Relaxed structures from a DFT study of interstitial Fe in As2Te3 (C2/m)

They can include metastable forms and reference structures, such as a clean host or a free molecule. Learned potentials proposed many of the starting structures, and made any amorphous part.

A periodic cell (As20FeTe30, charge +4, net moment 4 μB), relaxed in HSE06:
51
Lattice="-0.8559 0 9.9521 7.3066 -10.0542 0.0239 7.3066 10.0542 0.0239" pbc="T T T"
Te 5.225 -2.095 0.198
Te 5.284 -5.876 0.285
Te 12.881 0.16 0.321
Te 5.464 1.741 0.388
Te 5.612 5.962 0.395
As 2.699 -2.058 1.254
As 2.951 1.793 1.315
As 10.1 4.149 1.342
As 10.479 0.32 1.358
As 10.586 -4.225 1.647
Fe 9.279 -1.92 1.87
Te 7.343 -8.007 2.683
Te 7.365 3.965 2.692
Te 7.29 8.059 2.675
Te 7.488 -3.926 3.01
Te 7.408 -0.17 3.002
Te 3.469 -4.016 3.286
Te 3.442 0.08 3.261
Te 10.913 1.967 3.369
Te 3.644 3.974 3.473
Te 11.086 -2.02 3.869
As 0.936 0.022 4.123
As 8.298 6.028 4.128
As 8.421 -6.114 4.249
As 8.416 2.034 4.218
As 8.533 -2.009 4.623
As 5.102 -6.111 5.605
As 5.138 -1.987 5.66
As 12.567 0.007 5.807
As 5.346 1.967 5.831
As 5.54 6.028 5.783
Te 2.685 -1.971 6.462
Te 2.879 2.098 6.534
Te 9.968 3.888 6.503
Te 10.415 -4.083 6.677
Te 10.133 -0.033 6.769
Te 6.054 -4.099 7.044
Te 6.175 -7.955 7.229
Te 6.2 -0.115 7.287
Te 6.318 8.102 7.31
Te 6.278 3.944 7.413
As 3.486 -4.019 8.425
As 10.989 -2.059 8.511
As 3.586 -0.064 8.491
As 10.93 2.1 8.516
As 3.746 4.083 8.529
Te 8.219 -2.451 9.172
Te 8.333 -5.236 9.524
Te 1.036 0.022 9.531
Te 8.386 1.907 9.628
Te 8.26 6.003 9.566

A periodic cell (As20FeTe30, charge +3, net moment 3 μB), relaxed in HSE06 with forces of up to 0.12 eV/Å left:
51
Lattice="-0.8559 0 9.9521 7.3066 -10.0542 0.0239 7.3066 10.0542 0.0239" pbc="T T T"
Te 5.289 -1.999 0.326
Te 12.833 0.084 0.293
Te 5.517 5.944 0.283
Te 5.352 -5.857 0.387
Te 5.346 1.834 0.389
As 10.458 0.308 1.34
As 2.771 1.889 1.332
As 10.089 4.147 1.349
As 10.445 -4.332 1.369
As 2.781 -2.005 1.402
Fe 9.288 -1.995 1.917
Te 7.362 -8.012 2.574
Te 7.365 3.982 2.564
Te 7.323 8.039 2.592
Te 7.522 -3.817 3.201
Te 7.526 -0.2 3.205
Te 3.604 4.031 3.341
Te 3.437 -4.05 3.39
Te 3.439 0.006 3.393
Te 10.918 1.982 3.356
Te 11.259 -2.017 3.712
As 0.931 0.02 4.069
As 8.234 6.001 4.09
As 8.409 -6.086 4.177
As 8.417 2.067 4.171
As 8.881 -2.015 4.906
As 5.199 -2.003 5.725
As 5.296 -6.032 5.763
As 12.562 -0.014 5.785
As 5.304 2.015 5.772
As 5.255 6.046 5.77
Te 2.731 -2.015 6.565
Te 2.826 2.068 6.56
Te 10.13 3.976 6.599
Te 10.095 -4.062 6.709
Te 10.098 0.044 6.698
Te 6.221 -3.977 7.227
Te 6.219 -0.032 7.234
Te 6.257 -7.996 7.284
Te 6.26 3.978 7.301
Te 6.207 8.044 7.271
As 10.724 -2.003 8.427
As 3.523 -3.933 8.495
As 3.525 -0.076 8.494
As 11.039 2.249 8.661
As 3.739 3.799 8.654
Te 8.177 -2.042 9.28
Te 8.435 -6.028 9.64
Te 1.007 -0.026 9.572
Te 8.436 1.998 9.625
Te 8.316 6.053 9.592

A periodic cell (As20FeTe30, charge +2, net moment 4 μB), relaxed in HSE06:
51
Lattice="-0.8559 0 9.9521 7.3066 -10.0542 0.0239 7.3066 10.0542 0.0239" pbc="T T T"
Te 5.307 -2.011 0.316
Te 12.768 0.076 0.296
Te 5.456 5.949 0.273
Te 5.352 -5.883 0.371
Te 5.351 1.854 0.369
As 2.782 1.874 1.303
As 10.09 4.151 1.327
As 10.389 -4.372 1.373
As 2.812 -2.011 1.395
As 10.396 0.342 1.374
Fe 9.221 -2.012 1.926
Te 7.362 -8.035 2.548
Te 7.367 4.005 2.551
Te 7.338 8.038 2.581
Te 7.507 -3.851 3.164
Te 7.508 -0.178 3.168
Te 3.582 3.981 3.34
Te 3.464 -4.017 3.373
Te 3.462 -0.014 3.374
Te 10.896 2.043 3.365
Te 11.295 -2.016 3.67
As 0.948 0.02 4.049
As 8.258 6.005 4.076
As 8.397 -6.11 4.156
As 8.405 2.08 4.158
As 8.927 -2.014 4.862
As 5.254 -2.016 5.74
As 12.546 -0.018 5.733
As 5.239 6.045 5.71
As 5.305 -6.012 5.761
As 5.312 1.981 5.763
Te 2.772 -2.014 6.549
Te 2.837 2.034 6.538
Te 10.081 -4.061 6.647
Te 10.079 0.031 6.646
Te 10.139 3.99 6.57
Te 6.249 -4 7.247
Te 6.252 -0.032 7.249
Te 6.23 8.04 7.186
Te 6.249 -8.015 7.253
Te 6.251 3.986 7.256
As 10.701 -2.016 8.401
As 3.53 -3.943 8.481
As 3.532 -0.085 8.478
As 11.049 2.221 8.649
As 3.743 3.806 8.622
Te 8.173 -2.02 9.275
Te 1.016 -0.034 9.535
Te 8.444 -6.07 9.615
Te 8.445 2.036 9.616
Te 8.321 6.058 9.56

A periodic cell (As20FeTe30, charge +1, net moment 3 μB), relaxed in HSE06 with forces of up to 0.11 eV/Å left:
51
Lattice="-0.8559 0 9.9521 7.3066 -10.0542 0.0239 7.3066 10.0542 0.0239" pbc="T T T"
Te 5.406 -6.006 0.348
Te 5.396 -2.001 0.369
Te 12.634 0.015 0.359
Te 5.402 1.936 0.37
Te 5.324 5.95 0.369
As 10.143 -4.326 1.402
As 2.871 -1.926 1.351
As 10.321 0.56 1.412
As 2.905 1.9 1.36
As 10.245 4.28 1.402
Fe 8.86 -1.258 2.098
Te 7.369 -8.159 2.601
Te 7.363 8.019 2.56
Te 7.408 -4.281 2.727
Te 7.4 4.145 2.679
Te 7.088 0.325 3.003
Te 3.568 -4.004 3.388
Te 3.483 -0.052 3.433
Te 3.569 3.89 3.35
Te 10.944 -2.212 3.513
Te 10.88 2.122 3.454
As 0.966 -0.082 4.084
As 8.353 6.125 4.13
As 8.387 -6.271 4.157
As 8.469 -2.365 4.227
As 8.36 2.248 4.247
As 5.386 -6.048 5.788
As 5.523 -2.041 5.85
As 12.55 -0.067 5.818
As 5.468 1.996 5.887
As 5.259 6.048 5.851
Te 3.027 -2.053 6.536
Te 2.959 1.969 6.543
Te 10.099 -0.03 6.646
Te 10.198 4.011 6.582
Te 10.113 -4.129 6.707
Te 6.232 -8.088 7.285
Te 6.386 -4.108 7.341
Te 6.241 8.029 7.321
Te 6.417 -0.03 7.391
Te 6.305 4.039 7.382
As 10.841 2.085 8.423
As 3.677 0.003 8.517
As 3.606 3.98 8.534
As 3.679 -3.931 8.561
As 10.744 -2.039 8.67
Te 1.14 -0.035 9.51
Te 8.391 -6.175 9.593
Te 8.214 -2.192 9.577
Te 8.371 2.131 9.568
Te 8.445 6.091 9.566

A periodic cell (As20FeTe30, net moment 2 μB), relaxed in HSE06:
51
Lattice="-0.8559 0 9.9521 7.3066 -10.0542 0.0239 7.3066 10.0542 0.0239" pbc="T T T"
Te 5.427 -6.03 0.393
Te 5.407 -2.026 0.417
Te 12.757 0.025 0.36
Te 5.38 1.971 0.398
Te 5.264 6.031 0.366
As 10.025 -4.019 1.06
As 2.878 -2.038 1.361
As 10.225 4.087 1.415
As 10.287 0.166 1.467
As 2.931 1.98 1.585
Te 7.43 3.996 2.612
Te 7.424 8.028 2.627
Te 7.477 -8.114 2.727
Te 7.595 -0.011 2.737
Te 7.028 -4.192 2.844
Te 3.617 -0.041 3.387
Te 10.966 2.042 3.395
Te 3.513 -4.055 3.483
Fe 9.5 -3.955 3.547
Te 3.666 3.875 3.531
Te 11.216 -1.86 3.571
As 1.111 -0.072 4.142
As 8.455 2.063 4.146
As 8.313 6.003 4.133
As 8.283 -6.034 4.274
As 8.75 -1.747 4.398
As 5.45 -2.003 5.847
As 12.538 -0.037 5.806
As 5.283 1.993 5.818
As 5.237 6.022 5.769
As 5.423 -6.023 5.868
Te 10.07 -4.067 6.538
Te 2.956 -2.029 6.572
Te 10.229 4.013 6.622
Te 10.103 0.068 6.737
Te 2.808 1.951 6.68
Te 6.238 8.012 7.238
Te 6.316 -8.057 7.336
Te 6.403 -4.008 7.348
Te 6.331 0.036 7.344
Te 6.224 4.009 7.293
As 3.707 -4 8.614
As 10.911 -1.89 8.593
As 3.546 -0.034 8.56
As 10.936 2.088 8.555
As 3.59 3.89 8.577
Te 8.356 -6.119 9.628
Te 8.375 -1.93 9.579
Te 1.079 -0.062 9.611
Te 8.445 2.029 9.644
Te 8.468 6.025 9.598

A periodic cell (As20FeTe30, charge -2), relaxed in HSE06:
51
Lattice="-0.8559 0 9.9521 7.3066 -10.0542 0.0239 7.3066 10.0542 0.0239" pbc="T T T"
Te 5.58 -1.839 0.295
Te 5.512 -6.051 0.453
Te 12.62 -0.139 0.495
Te 5.266 2.184 0.507
Te 5.216 6.073 0.529
As 10.014 -0.096 1.205
As 3.133 -1.921 1.333
As 10.293 4.115 1.321
As 2.705 2.059 1.434
As 9.965 -4.052 1.785
Te 7.244 -8.31 2.618
Te 7.323 0.207 2.581
Te 7.279 -3.676 2.722
Te 7.514 4.2 2.849
Te 7.644 7.809 2.825
Te 10.85 1.998 3.244
Te 3.941 -4.067 3.378
Te 3.568 0.042 3.412
Te 10.734 -1.956 3.476
Te 3.045 4.06 3.61
As 1.074 -0.117 4.132
As 8.391 2.08 4.122
As 8.238 -1.708 4.172
Fe 6.089 -5.278 4.313
As 8.787 5.95 4.403
As 7.918 -6.657 4.531
As 4.953 -7.067 5.387
As 5.516 -1.707 5.68
As 5.382 2.156 5.932
As 5.4 6.067 5.903
As 12.882 0.232 6.054
Te 3.031 -1.939 6.544
Te 6.394 -4.038 6.55
Te 10.187 -3.954 6.631
Te 10.371 0.039 6.612
Te 2.91 2.067 6.617
Te 10.156 3.938 6.65
Te 6.426 0.144 7.37
Te 6.406 7.999 7.402
Te 6.296 4.119 7.472
Te 6.509 -8.015 7.721
As 3.78 -4.038 8.071
As 10.86 -2.074 8.554
As 3.756 0.148 8.676
As 3.474 4.172 8.722
As 11.181 1.951 8.843
Te 8.311 -1.992 9.435
Te 8.649 6.098 9.448
Te 1.184 -0.044 9.616
Te 8.496 2.092 9.615
Te 8.267 -5.971 9.734

A periodic cell (As20FeTe30, charge -2, net moment 2 μB), relaxed in HSE06:
51
Lattice="-0.8559 0 9.9521 7.3066 -10.0542 0.0239 7.3066 10.0542 0.0239" pbc="T T T"
Te 5.553 -1.844 0.266
Te 5.501 -6.04 0.423
Te 12.613 -0.132 0.489
Te 5.269 2.18 0.497
Te 5.221 6.07 0.531
As 10.002 -0.072 1.178
As 3.119 -1.926 1.332
As 10.291 4.124 1.312
As 2.711 2.05 1.416
As 9.981 -4.045 1.758
Te 7.245 -8.33 2.586
Te 7.334 0.197 2.593
Te 7.28 -3.681 2.684
Te 7.514 4.176 2.831
Te 7.626 7.796 2.807
Te 10.862 2.005 3.237
Te 3.903 -4.076 3.337
Te 3.573 0.017 3.394
Te 10.745 -1.966 3.474
Te 3.097 4.047 3.576
As 1.082 -0.133 4.106
As 8.41 2.069 4.125
As 8.248 -1.743 4.154
Fe 6.103 -5.215 4.437
As 8.771 5.941 4.379
As 7.974 -6.688 4.471
As 4.951 -7.132 5.409
As 5.555 -1.706 5.777
As 5.377 2.177 5.931
As 5.396 6.069 5.906
As 12.884 0.222 6.059
Te 3.04 -1.942 6.548
Te 10.179 -3.962 6.627
Te 10.368 0.02 6.593
Te 2.896 2.083 6.585
Te 10.165 3.93 6.656
Te 6.431 -3.914 6.808
Te 6.419 0.212 7.425
Te 6.414 7.986 7.409
Te 6.301 4.129 7.469
Te 6.508 -8.039 7.729
As 3.749 -4.032 8.126
As 10.855 -2.062 8.531
As 3.734 0.162 8.676
As 3.48 4.19 8.713
As 11.172 1.948 8.816
Te 8.299 -1.974 9.422
Te 8.604 6.084 9.45
Te 1.167 -0.046 9.609
Te 8.479 2.083 9.596
Te 8.268 -5.972 9.721

A periodic cell (As20FeTe30, charge +2, net moment 2 μB), relaxed in HSE06:
51
Lattice="-0.8559 0 9.9521 7.3066 -10.0542 0.0239 7.3066 10.0542 0.0239" pbc="T T T"
Te 5.273 -2.012 0.231
Te 5.333 -5.927 0.315
Te 12.822 0.085 0.325
Te 5.337 1.901 0.326
Te 5.489 5.948 0.342
As 2.814 1.946 1.309
As 10.121 4.098 1.314
As 10.416 -4.293 1.407
As 2.81 -2.009 1.449
As 10.453 0.304 1.361
Fe 9.408 -1.926 2.034
Te 7.411 -8.04 2.716
Te 7.409 3.999 2.72
Te 7.362 -3.956 2.841
Te 7.376 -0.078 2.785
Te 7.465 8.048 2.791
Te 3.593 -4.056 3.346
Te 3.605 0.023 3.345
Te 10.88 1.949 3.404
Te 3.571 4.067 3.392
Te 11.419 -2.041 3.648
As 8.367 -6.044 4.205
As 1.144 0.04 4.197
As 8.366 1.995 4.192
As 8.437 5.987 4.22
As 8.539 -2.012 4.28
As 5.249 -6.046 5.736
As 5.101 -2.007 5.671
As 12.593 -0.093 5.754
As 5.256 2.016 5.769
As 5.326 6.051 5.784
Te 2.765 2.121 6.514
Te 10.068 3.9 6.521
Te 2.659 -2.015 6.555
Te 10.181 -4.021 6.679
Te 10.163 -0.021 6.673
Te 6.154 -3.975 7.179
Te 6.157 -0.054 7.2
Te 6.232 -7.996 7.262
Te 6.258 3.954 7.31
Te 6.264 8.03 7.297
As 3.509 -3.988 8.506
As 10.749 -2.021 8.493
As 3.501 -0.034 8.51
As 10.986 2.058 8.509
As 3.672 3.978 8.534
Te 8.193 -2.063 9.367
Te 0.994 0.006 9.612
Te 8.407 1.963 9.624
Te 8.303 6.026 9.631
Te 8.422 -5.978 9.653

A periodic cell (As20FeTe30, charge +2, net moment 4 μB), relaxed in HSE06:
51
Lattice="-0.8559 0 9.9521 7.3066 -10.0542 0.0239 7.3066 10.0542 0.0239" pbc="T T T"
Te 5.311 -2.014 0.299
Te 12.752 0.073 0.296
Te 5.45 5.947 0.264
Te 5.349 -5.88 0.372
Te 5.35 1.859 0.359
As 2.783 1.869 1.296
As 10.087 4.153 1.343
As 10.385 -4.382 1.361
As 2.807 -2.015 1.386
As 10.376 0.335 1.382
Fe 9.195 -2.063 1.919
Te 7.374 -8.047 2.553
Te 7.392 4.018 2.595
Te 7.376 8.035 2.611
Te 7.49 -3.859 3.173
Te 7.524 -0.174 3.16
Te 3.582 3.98 3.333
Te 3.501 -4.013 3.358
Te 3.485 -0.007 3.355
Te 10.904 2.05 3.364
Te 11.307 -2.006 3.635
As 0.984 0.027 4.06
As 8.311 6.01 4.107
As 8.399 -6.114 4.152
As 8.421 2.079 4.18
As 8.953 -1.992 4.841
As 5.244 -2.018 5.73
As 12.551 -0.014 5.746
As 5.299 1.988 5.749
As 5.239 6.054 5.71
As 5.288 -6.018 5.77
Te 2.765 -2.014 6.544
Te 2.825 2.036 6.526
Te 10.08 -4.052 6.646
Te 10.118 3.987 6.56
Te 10.077 0.03 6.65
Te 6.234 -0.027 7.238
Te 6.248 3.991 7.243
Te 6.224 8.042 7.197
Te 6.243 -8.021 7.264
Te 6.229 -4.001 7.251
As 10.693 -2.015 8.421
As 3.518 -3.951 8.481
As 3.528 -0.082 8.477
As 3.735 3.805 8.605
As 11.036 2.213 8.672
Te 8.165 -1.999 9.276
Te 1.011 -0.038 9.533
Te 8.441 -6.074 9.603
Te 8.435 2.04 9.628
Te 8.311 6.054 9.568

A periodic cell (As20FeTe30, charge +4), relaxed in HSE06:
51
Lattice="-0.8559 0 9.9521 7.3066 -10.0542 0.0239 7.3066 10.0542 0.0239" pbc="T T T"
Te 5.211 -2.077 0.131
Te 5.283 -5.886 0.29
Te 5.396 1.73 0.281
Te 5.642 5.988 0.348
Te 12.883 0.094 0.355
As 2.693 -2.106 1.266
As 2.881 1.785 1.277
As 10.493 0.112 1.426
As 10.077 4.079 1.39
As 10.622 -4.039 1.562
Fe 9.441 -1.997 2.057
Te 7.437 -7.993 2.758
Te 7.563 -0.243 2.807
Te 7.453 3.955 2.766
Te 7.608 -3.782 2.853
Te 7.445 8.047 2.864
Te 3.571 -4.115 3.224
Te 3.559 0.116 3.202
Te 3.676 4.131 3.339
Te 10.951 1.862 3.372
Te 11.401 -1.985 3.746
As 8.498 -6.008 4.177
As 1.132 0.041 4.245
As 8.458 1.946 4.179
As 8.483 6.005 4.273
As 8.745 -1.978 4.446
As 5.028 -2.009 5.568
As 5.122 -6.154 5.688
As 5.338 6.076 5.745
As 12.584 0.022 5.83
As 5.159 2.025 5.751
Te 2.582 -2.01 6.363
Te 2.71 2.147 6.526
Te 9.971 3.846 6.536
Te 10.243 -4.027 6.723
Te 10.14 -0.019 6.763
Te 6.034 -4.038 7.058
Te 6.074 -0.089 7.143
Te 6.177 -7.971 7.329
Te 6.224 8.075 7.319
Te 6.1 3.948 7.381
As 3.488 -4.101 8.456
As 10.885 -1.999 8.518
As 3.529 -0.046 8.453
As 3.649 4.129 8.528
As 10.893 1.998 8.586
Te 8.079 -2.214 9.492
Te 8.215 -5.047 9.585
Te 0.969 -0.034 9.566
Te 8.241 5.944 9.609
Te 8.347 1.653 9.69

A periodic cell (As20FeTe30, charge +4, net moment 4 μB), relaxed in HSE06 with forces of up to 0.13 eV/Å left:
51
Lattice="-0.8559 0 9.9521 7.3066 -10.0542 0.0239 7.3066 10.0542 0.0239" pbc="T T T"
Te 5.286 -5.829 0.344
Te 5.26 -2.081 0.258
Te 12.876 0.181 0.293
Te 5.636 5.915 0.335
Te 5.444 1.769 0.354
As 2.867 1.783 1.155
As 2.738 -2.069 1.256
As 10.022 4.159 1.313
As 10.473 0.354 1.352
As 10.623 -4.271 1.637
Fe 9.317 -1.981 1.998
Te 7.286 -7.993 2.556
Te 7.342 3.982 2.618
Te 7.263 8.082 2.583
Te 7.587 -3.862 3.199
Te 7.557 -0.232 3.241
Te 3.391 0.151 3.166
Te 3.406 -3.917 3.318
Te 10.94 2.012 3.337
Te 3.643 3.948 3.481
Te 11.359 -1.934 3.824
As 0.873 0.073 4.013
As 8.215 6.057 4.084
As 8.407 -6.135 4.199
As 8.454 2.068 4.196
As 8.923 -1.98 4.931
As 5.133 -6.106 5.617
As 5.26 6.094 5.605
As 5.22 -2.005 5.666
As 12.427 0.015 5.807
As 5.437 1.898 5.827
Te 2.74 -1.982 6.478
Te 2.971 2.009 6.503
Te 10.01 3.971 6.526
Te 10.203 -4.112 6.657
Te 9.978 -0.018 6.823
Te 6.086 -4.107 7.069
Te 6.166 8.066 7.206
Te 6.167 -7.941 7.262
Te 6.246 -0.171 7.336
Te 6.239 3.968 7.34
As 3.492 -4.022 8.414
As 10.811 -2.162 8.39
As 3.542 -0.149 8.377
As 11.078 2.211 8.663
As 3.913 3.844 8.657
Te 8.139 -2.502 9.279
Te 1.01 -0.008 9.412
Te 8.252 6.026 9.524
Te 8.273 -5.282 9.69
Te 8.404 1.999 9.669

A periodic cell (As20FeTe30), relaxed in HSE06:
51
Lattice="-0.8559 0 9.9521 7.3066 -10.0542 0.0239 7.3066 10.0542 0.0239" pbc="T T T"
Te 5.417 -6.039 0.368
Te 5.426 -2.008 0.369
Te 12.718 0.013 0.406
Te 5.419 1.998 0.384
Te 5.271 6.035 0.481
As 10.052 -4.022 1.196
As 2.891 -2.032 1.361
As 10.186 4.035 1.374
As 10.245 -0.018 1.646
As 2.941 2.02 1.618
Te 7.483 3.996 2.628
Te 7.492 8.074 2.632
Te 7.573 -8.006 2.705
Te 7.562 -0.038 2.694
Te 7.106 -4.024 2.874
Te 3.663 0.019 3.378
Te 10.958 1.987 3.404
Te 3.572 -4.026 3.495
Fe 9.576 -4.021 3.484
Te 11.076 -1.914 3.506
Te 3.772 3.924 3.489
As 1.163 0 4.136
As 8.385 6.032 4.14
As 8.457 2.008 4.154
As 8.471 -5.94 4.331
As 8.449 -2.111 4.321
As 5.335 6.032 5.704
As 5.412 -6.069 5.82
As 5.408 -1.976 5.821
As 12.527 -0.014 5.846
As 5.219 2.029 5.825
Te 10.047 -4.017 6.144
Te 2.922 -1.988 6.575
Te 10.232 4 6.594
Te 2.757 2.002 6.737
Te 10.065 0.008 6.755
Te 6.313 -8.096 7.323
Te 6.401 -4.023 7.259
Te 6.316 0.049 7.322
Te 6.227 4.056 7.256
Te 6.224 8.012 7.253
As 3.514 -0.062 8.521
As 10.814 2.069 8.54
As 3.746 -4.022 8.621
As 10.903 -1.848 8.713
As 3.599 3.862 8.695
Te 1.074 -0.087 9.6
Te 8.371 2.099 9.611
Te 8.497 6.035 9.633
Te 8.351 -6.078 9.703
Te 8.348 -1.967 9.703

A periodic cell (As20FeTe30, net moment 2 μB), relaxed in HSE06:
51
Lattice="-0.8559 0 9.9521 7.3066 -10.0542 0.0239 7.3066 10.0542 0.0239" pbc="T T T"
Te 5.284 6.034 0.341
Te 5.413 -6.011 0.438
Te 5.419 -2.026 0.433
Te 12.739 0.045 0.386
Te 5.446 1.97 0.355
As 10.052 -4.022 1.028
As 2.877 -2.063 1.38
As 10.179 4.067 1.398
As 10.295 0.083 1.549
As 2.997 1.906 1.503
Te 7.392 3.989 2.59
Te 7.398 8.076 2.585
Te 7.545 -8.023 2.721
Te 7.53 -0.027 2.723
Te 6.94 -3.966 2.926
Te 3.63 -0.042 3.381
Te 10.928 2.048 3.407
Te 3.437 -4.019 3.518
Fe 9.423 -4.031 3.484
Te 3.798 3.876 3.535
Te 11.074 -1.871 3.558
As 1.109 -0.034 4.101
As 8.41 2.039 4.128
As 8.232 6.032 4.109
As 8.539 -1.894 4.35
As 8.607 -6.213 4.363
As 5.233 6.036 5.745
As 12.575 0.034 5.83
As 5.253 1.984 5.809
As 5.487 -6.019 5.866
As 5.479 -2.021 5.878
Te 10.073 -4.009 6.549
Te 2.974 -2.016 6.582
Te 10.291 4.032 6.599
Te 10.113 0.084 6.719
Te 2.795 1.924 6.703
Te 6.215 4.024 7.246
Te 6.216 8.05 7.253
Te 6.336 -8.071 7.354
Te 6.424 -4.023 7.384
Te 6.332 0.025 7.36
As 3.596 3.874 8.549
As 3.722 -4.023 8.648
As 10.902 -1.863 8.573
As 3.592 -0.104 8.561
As 10.89 2.109 8.581
Te 8.38 -6.112 9.596
Te 8.379 -1.934 9.598
Te 1.114 -0.033 9.63
Te 8.416 2.049 9.649
Te 8.466 6.031 9.597

A periodic cell (As20FeTe30, charge +4), relaxed in HSE06:
51
Lattice="-0.8559 0 9.9521 7.3066 -10.0542 0.0239 7.3066 10.0542 0.0239" pbc="T T T"
Te 8.497 -2.011 0.084
Te 5.364 -5.993 0.44
Te 5.345 -2.007 0.419
Te 12.823 -0.093 0.394
Te 5.359 1.974 0.443
Te 5.511 6.115 0.373
Fe 10.945 -2.016 0.613
As 2.794 -2.005 1.442
As 2.82 1.87 1.408
As 10.132 4.167 1.435
As 10.302 -4.281 1.459
As 10.308 0.253 1.454
Te 7.75 -3.933 2.515
Te 7.759 -0.094 2.516
Te 7.4 8.041 2.497
Te 7.323 -8.089 2.589
Te 7.343 4.061 2.604
Te 11.211 -2.019 3.226
Te 3.456 -3.98 3.375
Te 3.446 -0.036 3.38
Te 10.81 2.127 3.637
Te 3.479 3.896 3.634
As 8.27 -6.101 4.13
As 8.725 -2.015 4.108
As 0.933 -0.029 4.073
As 8.3 2.07 4.134
As 8.254 6.064 4.102
As 5.567 -5.953 5.876
As 5.615 -2.007 5.946
As 12.59 0.045 5.864
As 5.584 1.933 5.88
As 5.306 5.992 5.852
Te 10.087 -4.118 6.534
Te 10.071 0.09 6.548
Te 3.071 1.971 6.535
Te 3.089 -2.008 6.586
Te 10.364 4.059 6.575
Te 6.4 -8.056 7.297
Te 6.415 4.031 7.313
Te 6.496 -3.993 7.498
Te 6.495 -0.025 7.511
Te 5.682 8.047 7.669
As 10.434 -2.016 8.193
As 3.65 -3.98 8.552
As 3.654 -0.039 8.553
As 3.705 3.852 8.631
As 11.009 2.187 8.651
Te 1.118 0.013 9.546
Te 8.478 -6.047 9.611
Te 8.479 2.024 9.621
Te 8.425 6.021 9.571

A periodic cell (As20FeTe30, charge +4, net moment 4 μB), relaxed in HSE06:
51
Lattice="-0.8559 0 9.9521 7.3066 -10.0542 0.0239 7.3066 10.0542 0.0239" pbc="T T T"
Te 8.183 -2.011 0.135
Te 5.371 -2.008 0.285
Te 12.953 0.044 0.335
Te 5.649 5.985 0.311
Te 5.413 -5.92 0.399
Te 5.411 1.899 0.399
Fe 11.125 -2.015 0.81
As 2.653 -2.007 1.41
As 2.847 1.819 1.359
As 10.156 4.213 1.385
As 10.031 -4.387 1.521
As 10.041 0.364 1.523
Te 7.426 8.043 2.492
Te 7.386 -8.082 2.586
Te 7.393 4.06 2.586
Te 7.732 -4.016 2.824
Te 7.738 -0.006 2.823
Te 3.469 -3.973 3.36
Te 3.466 -0.047 3.364
Te 3.572 3.92 3.423
Te 11.292 -2.013 3.474
Te 10.884 2.109 3.452
As 0.975 -0.006 4.068
As 8.287 6.04 4.092
As 8.417 -6.247 4.256
As 8.422 2.224 4.254
As 8.867 -2.01 4.35
As 5.536 -5.998 5.826
As 5.535 1.973 5.823
As 5.652 -2.011 5.855
As 12.586 0.003 5.899
As 5.283 6.029 5.88
Te 3.137 -2.011 6.449
Te 3.007 2.017 6.44
Te 10.061 -4.158 6.544
Te 10.06 0.129 6.548
Te 10.315 4.015 6.47
Te 6.347 -8.051 7.317
Te 6.35 4.023 7.317
Te 6.472 -4.019 7.421
Te 6.47 -0.003 7.421
Te 5.577 8.045 7.789
As 10.284 -2.015 8.117
As 3.673 -4.006 8.415
As 3.673 -0.015 8.412
As 3.78 3.902 8.725
As 11.086 2.133 8.75
Te 1.116 -0.025 9.461
Te 8.425 6.055 9.489
Te 8.427 -6.107 9.624
Te 8.428 2.083 9.629

A periodic cell (As20FeTe30, charge -3, net moment 1 μB), relaxed in HSE06:
51
Lattice="-0.8559 0 9.9521 7.3066 -10.0542 0.0239 7.3066 10.0542 0.0239" pbc="T T T"
Te 5.591 -1.846 0.202
Te 5.45 -6.047 0.447
Te 12.552 -0.078 0.528
Te 5.264 2.182 0.475
Te 5.211 6.105 0.509
As 3.121 -1.873 1.24
As 9.952 -0.016 1.194
As 10.232 4.059 1.342
As 2.705 1.957 1.372
As 9.983 -4.041 1.774
Te 7.275 0.204 2.639
Te 7.226 -8.279 2.682
Te 7.322 -3.667 2.735
Te 7.507 4.25 2.891
Te 7.669 7.815 2.91
Te 10.807 2.018 3.245
Te 3.923 -4.134 3.255
Te 10.767 -1.921 3.431
Te 3.599 0.033 3.395
Te 3.091 4.085 3.595
As 8.356 2.107 4.137
As 8.285 -1.681 4.186
As 1.119 -0.084 4.155
As 7.956 -6.556 4.529
As 8.856 5.993 4.472
Fe 6.066 -5.011 4.558
As 5.636 -2.574 5.425
As 5.005 -7.041 5.453
As 5.408 2.261 5.88
As 5.385 6.151 5.895
As 12.864 0.138 6.067
Te 3.212 -2.087 6.391
Te 10.162 -3.91 6.642
Te 10.346 0.048 6.571
Te 2.921 2.124 6.552
Te 10.166 3.92 6.659
Te 6.581 -4.203 7.123
Te 6.373 0.277 7.295
Te 6.278 4.214 7.433
Te 6.419 8.022 7.45
Te 6.44 -8.063 7.69
As 3.733 -4.061 8.205
As 3.974 0.176 8.525
As 10.789 -2.058 8.591
As 3.447 4.195 8.696
As 11.078 1.955 8.805
Te 8.248 -1.946 9.41
Te 8.58 6.12 9.442
Te 1.135 -0.031 9.588
Te 8.4 2.086 9.567
Te 8.255 -5.993 9.732
